WTi5C6 (C2/m) | SevenNet-0 (machine-learned potential) | cell volume per atom: 10 Å3/atom
ordered MoS<sub>1.25</sub>Se<sub>0.75</sub> (P3m1), Bi<sub>Mo</sub> center (site 1 of 4), 1 out of 12 | LDA (remark: doubtful: it includes the strain energy of another functional's geometry) | substitution energy E<sub>sub</sub>: 5.6 eV
ordered AlAs<sub>0.5</sub>Sb<sub>0.5</sub> (R3m) | PBEsol (remark: doubtful: it includes the strain energy of another functional's geometry) | E<sub>form</sub>: -0.2 eV per atom
Ta<sub>5</sub>As<sub>4</sub>(110) slab (I4/m), 6.9 Å thick | r²SCAN | density of electronic states g(E) within roughly 0.2 eV on either side of the Fermi level: 0.422 states/eV per atom
Cu<sub>4</sub>TiP<sub>2</sub>As<sub>2</sub> (P4/mmm), As<sub>Ti</sub><sup>0</sup> center, relative to the pure elements, supercell of 36 atoms | PET-OMat-S (machine-learned potential) | formation enthalpy: 3.4 eV
Cs<sub>2</sub>GeCS (P-6m2) | MACE-MPA-0 (machine-learned potential) (remark: without LO-TO splitting) | ω<sub>max</sub>(Γ): 357 cm^-1
ordered SrZr<sub>0.5</sub>Ti<sub>0.5</sub>O<sub>3</sub> (I4/m) | PET-OMAD-S (machine-learned potential) | cell volume per atom: 13 Å3/atom
RuBr<sub>3</sub> (P6<sub>3</sub>/mcm), H<sub>i</sub><sup>0</sup> center, simulation box of 24 atoms | PBE (remark: doubtful) | density of electronic states g(E) within roughly 0.4 eV on either side of the Fermi level: 0.482 states/eV per atom
TiVO<sub>4</sub>(100) slab (Cmmm), 6.5 Å thick | MACE-MPA-0 (machine-learned potential) | surface energy σ: 0.2 J m-2
ordered Al<sub>0.75</sub>Ga<sub>0.25</sub>Sb (P-43m) | PBE+D3(BJ) | cell volume per atom: 29 Å3/atom
zinc-blende GaP(110) slab, 9.6 Å thick | HSE06@PBE | electron affinity (EA): 4.2 eV; vs experimental value: electron affinity 3.74 eV ((110) face, photoemission ionisation energy less the band gap)
1T-HfS2 (P-3m1), sheet, 1 layer | LDA | IP: 6.4 eV
ordered Hf<sub>0.5</sub>Zr<sub>0.5</sub>N (P-6m2) | revTPSS | density of electronic states g(E) within roughly 0.4 eV on either side of the Fermi level: 0.262 states/eV per atom
face-centered cubic Ru(111) slab, 8.8 Å thick | PBE | density of electronic states g(E) within roughly 0.2 eV on either side of the Fermi level: 1.710 states/eV per atom
HfZrTiN<sub>3</sub> (P3m1), Ta<sub>Zr</sub> center, 1 out of 4 | PBEsol | unit cell dimension a: 3.124 Å | unit-cell parameter c: 7.616 Å | doped-site bond distance d<sub>avg</sub>, averaged over the 6 nearest neighbours: 2.216 Å | lattice volume change on a per-atom basis: -1.106 %
CaZn<sub>2</sub>AsSb (P3m1), v<sub>Sb</sub><sup>0</sup> center, simulation box of 30 atoms | r²SCAN | density of electronic states g(E) within roughly 0.4 eV on either side of the Fermi level: 0.109 states/eV per atom
2H-WSe2 (P63/mmc), neutral Se vacancy, 24-atom cell, W-rich | LDA (remark: doubtful: it includes the strain energy of another functional's geometry) | formation enthalpy: 2.5 eV
ZrO<sub>2</sub>(100) slab (P4<sub>2</sub>/nmc), 21.7 Å thick | HSE06@PBE | calculated E<sub>g</sub> (direct): 5.544 eV; vs experimental value: ZrO2 (tetragonal, P42/nmc): smallest direct gap 5.87 eV (film, nanostructure, 5 nm layers in Al2O3 nanolaminate, Al2O3 absorption subtracted, optical transmission and reflection)
AuAgSn<sub>2</sub>(10-10) slab (P-3m1), 3.7 Å thick | PBE | density of electronic states g(E) within roughly 0.2 eV on either side of the Fermi level: 0.487 states/eV per atom
RuRh(11-20) slab (R-3m), 8.0 Å thick | PET-OMAD-S (machine-learned potential) | surface energy σ: 2.9 J m-2
alpha-Sc(0001) slab, 5.1 Å thick | LDA | density of electronic states g(E) within roughly 0.2 eV on either side of the Fermi level: 2.765 states/eV per atom
zinc-blende AlAs (F-43m), neutral As interstitial, 54-atom cell, As-rich | PBE+D3 (remark: doubtful: it includes the strain energy of another functional's geometry) | formation enthalpy: 3.2 eV
ordered Hg<sub>0.5</sub>Zn<sub>0.5</sub>S (P3m1) | PBEsol | unit cell dimension a: 3.948 Å | unit-cell parameter c: 19.75 Å
NbTi<sub>3</sub>Si<sub>4</sub> (Pmmm) | PBE | density of electronic states g(E) within roughly 0.4 eV on either side of the Fermi level: 0.610 states/eV per atom